cadmium cyanamide (CdCN2) [R3m] by DFT-r2SCAN -> m_h* along the heaviest direction 1.43 m₀, vertical energy spacing from the valence band edge to the next band below 0.00 eV, smallest direct gap between the first and second conduction bands near the band edge 4.41 eV, smallest energy separation to the next band among states near the valence band maximum 0.00 eV
CuRuCsAs2 [I-4m2] by DFT-r2SCAN -> transport spin polarisation P_t (negative for minority spin) 0.0 %, smallest principal plasma frequency 0.63 eV, highest Drude plasma frequency along any direction 4.51 eV, ρ × λ 19.5 10⁻¹⁶ Ω m², best-axis ρλ product 13.1 10⁻¹⁶ Ω m², resistivity–mean free path product along the least favorable axis 687.2 10⁻¹⁶ Ω m²
PdK4H4Te [I4/mmm] by r2SCAN with spin-orbit coupling -> conduction-band-edge spin splitting calculated with r²SCAN 0.000 meV, valence-band-edge spin splitting calculated with r²SCAN 0.000 meV, CBM k-linear spin-splitting strength (r2SCAN+SOC) 0.00 eV Å, r2SCAN k-linear spin-splitting coefficient at the VBM 0.00 eV Å, ΔE_valley (VBM, r2SCAN) 0.000 meV
Pd2CaH [I4/mmm] by DFT-r2SCAN -> calculated E_g 0.00 eV
CdPb4Te5 [I4] by r2SCAN+rVV10 -> V/N 32.9 Å³/atom
SrNa4Sb2 [R-3m], start: r²SCAN by derived from G0W0@r2SCAN -> calculated absolute offset of the G₀W₀ energy gap E_g from 1.7 eV 0.06 eV
Ta4Sc2O2Se11 [C2/m] by r2SCAN+rVV10 -> V/N 23.4 Å³/atom
cavoite (V3CaO7) by r2SCAN+U -> density 3.53 g cm⁻³, signed distance to the hull of all other phases (positive above) -1 meV/atom
orthorhombic calcium zirconate [Pnma] by DFT-r2SCAN -> ε_∞ 4.27, lowest optical phonon frequency at Γ 92 1/cm, highest zone-centre phonon wavenumber with the longitudinal-optical (LO) correction 770 1/cm, mean infrared-active phonon frequency 138 1/cm
InRbSi2Te6 [P1] by DFT-HSE06 -> calculated E_g 2.15 eV
LiTlSnTe2 [P4/nmm] by DFT-PBE -> V/N 33.0 Å³/atom
potassium thioarsenate (K3AsS4) [R3c] by DFT-r2SCAN -> density 2.36 g cm⁻³, signed distance to the hull of all other phases (positive above) 14 meV/atom, atomization energy per atom 3.19 eV per atom
BiTeAt [P-3m1] by rev-vdW-DF2 -> net magnetization 0.00 μB/atom
AlAu2 [Pnma] by DFT-r2SCAN -> energy width of the hyperbolic regime 0.00 eV, metric chroma (C*) 1, lightness index L* 85, color coordinate a* 1, yellowness (b*) 0.00, minimum plasma energy over polarizations 4.92 eV
KRbCs2Br4 [R-3m] by DFT-r2SCAN -> net magnetization 0.00 μB/atom
BeBrCl [C2/m] by DFT-HSE06 -> calculated E_g 6.97 eV
NbTl3S4 [I-43m] by r2SCAN+rVV10 -> net magnetization 0.00 μB/atom
wurtzite magnesium selenide [P6_3mc] by r2SCAN, of the electrons alone, at long wavelengths -> real part of the refractive index 2.057, birefringence Δn 0.023; vs expt.: MgSe (phase not stated): refractive index 2.44 (at 589 nm)
Cd6Cs2As5 [R-3m] by DFT-r2SCAN -> ΔH_f -0.35 eV per atom
olivine-type SnMg2Se4 by r2SCAN+rVV10 -> ΔH_f -1.02 eV per atom
Li3H2F [Cmcm] by DFT-r2SCAN -> density 1.24 g cm⁻³, signed distance to the hull of all other phases (positive above) 30 meV/atom, atomization energy per atom 3.05 eV per atom
β-nickel diarsenide by DFT-r2SCAN -> V/N 16.3 Å³/atom; vs expt.: volume 16.29 Å³/atom (diffraction)
ordered K0.2Na0.8Cl [R-3m] by r2SCAN+rVV10 -> V/N 23.1 Å³/atom
AlHgF4 [P-1] by r2SCAN+D4 -> V/N 14.4 Å³/atom